Computed values

tetragonal LiAgGa2Se4 (space group I-42m) (same cell size and shape as LiAgGa2S4) was studied in DFT-r2SCAN, where its softest optical mode frequency at q = 0 (negative if unstable) equals 30.67 cm⁻¹, its average high-frequency dielectric constant equals 6.458 and its n_∞ (orientational average) equals 2.541.
monoclinic Pb3Zn2STe4 (space group Cm) was studied in r²SCAN+SOC, where its electron effective mass equals 0.35 m_e.
Within PBEsol+D3(BJ), trigonal HgZnSe2 (space group P3m1) (remark: doubtful: it includes the strain energy of another functional's geometry) is found to have an enthalpy of formation of -0.31 eV/atom.
orthorhombic PbV2O6 (space group C222) was studied in WC, where its calculated E_g equals 2.37 eV. Experimentally, PbV2O6 (Pnma) has a band gap of 2.6 eV.
fcc Cu was studied in SCAN, where its density of states N(E) averaged over approximately E_F ± 0.2 eV equals 0.285 states/eV per atom and its average Fermi velocity equals 11.43 10⁵ m/s.
Within DFT-HSE06, rhombohedral LaLiSTe (space group R-3m) (+1.5% (10-10) biaxial strain, out-of-plane dimension fixed) is found to have an average nearest-neighbor distance of 2.850 Å, a d_min(Te–first shell) of 2.865 Å and a largest Te–ligand distance in the first coordination shell of 2.879 Å.
CoAlGe (space group P4/nmm) (+1% biaxial strain in the (110) plane) was studied in PBEsol+DMFT, where its calculated E_g equals 0.00 eV.
monoclinic Zn4S2SeTe (space group Pm) (+1.6% [100] uniaxial strain) was studied in DFT (LDA), where its average volume per atom equals 21.6 A^3/atom.
Within DFT-r2SCAN, tetragonal Y2ScInN4 (space group P4/mmm) ((001) in-plane biaxial strain of -1%) is found to have a unit cell dimension a of 4.720 Å, a c of 4.774 Å, a density of 6.144 g/cm³, an average nearest-neighbor distance of 2.360 Å, a d_min(Y–first shell) of 2.360 Å and a largest Y–ligand distance in the first coordination shell of 2.387 Å.
orthorhombic Mg2ThS4 (space group Cmmm) was studied in DFT-r2SCAN (remark: doubtful), where its electron effective mass equals 0.36 m_e.
hexagonal Hf4ZnAlN2 (space group P-6m2) was studied in DFT-PBEsol, where its softest optical mode frequency at q = 0 (negative if unstable) equals 54.24 cm⁻¹.
Within SevenNet-0+D3(BJ) (machine-learned potential), rhombohedral Sc2InAl2N5 (space group R3m) is found to have a bulk modulus B of 224 GPa.